Simulation summary

* Al3S4Cl (C2): r2SCAN bulk modulus K 32 GPa
* Mg2VF6 (P42/mnm): r2SCAN+U bulk modulus K 105 GPa
* La<sub>12</sub>Sn<sub>3</sub>TcO<sub>24</sub> (R-3): r2SCAN bulk modulus K 118 GPa
* HfZr<sub>2</sub>WC<sub>4</sub> (P6<sub>3</sub>/mmc): r2SCAN bulk modulus K 273 GPa
* KGaGeSe<sub>4</sub> (I-4): r2SCAN+rVV10 bulk modulus K 21 GPa
* Ba<sub>3</sub>GaSb<sub>3</sub> (Cmce): r2SCAN+rVV10 bulk modulus K 34 GPa
* AgPaO<sub>3</sub> (Pnma): r2SCAN bulk modulus K 109 GPa
* TaTeSe (Cm): r2SCAN+D4 bulk modulus K 38 GPa
* HfTaC<sub>2</sub> (P6<sub>3</sub>/mmc): r2SCAN bulk modulus K 290 GPa
* K2SrO2 (Pbcn): r2SCAN+rVV10 bulk modulus K 36 GPa
* beta-indium(III) sulfide: r2SCAN bulk modulus K 57 GPa; vs experiment: bulk modulus = 57 GPa (powder, 300 K, synchrotron X-ray diffraction in a diamond anvil cell)
* Tc<sub>3</sub>CoGe<sub>4</sub> (R3): r2SCAN bulk modulus K 187 GPa
* Fe<sub>2</sub>AlN<sub>3</sub> (P3m1): r2SCAN+rVV10 bulk modulus K 186 GPa
* Tm<sub>8</sub>Ru<sub>3</sub>Pt<sub>21</sub> (Fm-3m): r2SCAN bulk modulus K 195 GPa
* LiMg5NiScO8 (P4/mmm): r2SCAN+U bulk modulus K 169 GPa
* Li4Mg9Ta2O16 (R-3m): r2SCAN bulk modulus K 124 GPa
* LiSr<sub>2</sub>TcO<sub>6</sub> (I4/m): r2SCAN bulk modulus K 99 GPa
* LuSiO<sub>2</sub>(BO<sub>3</sub>) (P2<sub>1</sub>/c): r2SCAN bulk modulus K 58 GPa
* Cr<sub>4</sub>C<sub>3</sub> (C2/m): PBEsol bulk modulus K 230 GPa
* ilmenite sodium antimonate: r2SCAN bulk modulus K 85 GPa
* Li<sub>23</sub>Zr<sub>12</sub>N<sub>23</sub> (R3): r2SCAN bulk modulus K 137 GPa
* Fe<sub>3</sub>Pd (P4/mmm): r2SCAN bulk modulus K 179 GPa
* NaSr<sub>7</sub>Al<sub>4</sub>Nb<sub>4</sub>O<sub>24</sub> (P-43m): r2SCAN bulk modulus K 183 GPa
* Fe<sub>2</sub>Co (P-3m1): r2SCAN bulk modulus K 197 GPa